Calculated properties

crystal; symmetry; case; lab value; theory; remark; top zone-centre optical mode [cm^-1]
tetragonal Ba₂TiPbO₆; P4/mmm, tetragonal; -; -; SevenNet-l3i5 (machine-learned potential); without LO-TO splitting; 628
zinc-blende AlP; F-43m; +1.6% biaxial strain in the (001) plane, other dimensions held; unstrained AlP (sphalerite, F-43m): zone-centre TO phonon 439 cm⁻¹ (298 K); PBE+D3(BJ); without LO-TO splitting; 431
rhombohedral SiC (carborundum); R3̄m, rhombohedral; -; SiC (3-layer polytype, F-43m): highest zone-centre phonon 795 cm⁻¹ (Raman); DFT-PBE; without LO-TO splitting; 875
rhombohedral La₂PbSnO₆; R3̄, rhombohedral; constrained to the La₂PbTiO₆ lattice; -; DFT-PBEsol; without LO-TO splitting; 639
cubic YIn₃; Pm3̄m, cubic; under an applied pressure of 10 GPa; -; DFT-PBE; without LO-TO splitting; 197
trigonal Cu₂GaAlO₄; P3̄m1, trigonal; (0001)-plane biaxial strain: +2%; -; DFT (r2SCAN); without LO-TO splitting; 781
rhombohedral ScInN₂; R3̄m, rhombohedral; under an applied pressure of 8 GPa; -; DFT-PBEsol; without LO-TO splitting; 610
tetragonal WMoO₆; P4mm, tetragonal; (001)-plane biaxial strain: +0.75%; -; DFT-PBE; without LO-TO splitting; 960
tetragonal InGe₂NbO₆; P4/mmm, tetragonal; -; -; SevenNet-0 (machine-learned potential); without LO-TO splitting; 779
trigonal InGaN₂; P3m1, trigonal; ε_biax = +1.5% in the (0001) plane, all other strains zero; -; GFN1-xTB (tight binding); without LO-TO splitting; 449
Al2Ga2SbAs3; Pm; -; -; PET-OMAD-S (machine-learned potential); without LO-TO splitting; 354
hcp aluminium; -; -; -; PBE+rVV10L; without LO-TO splitting; 296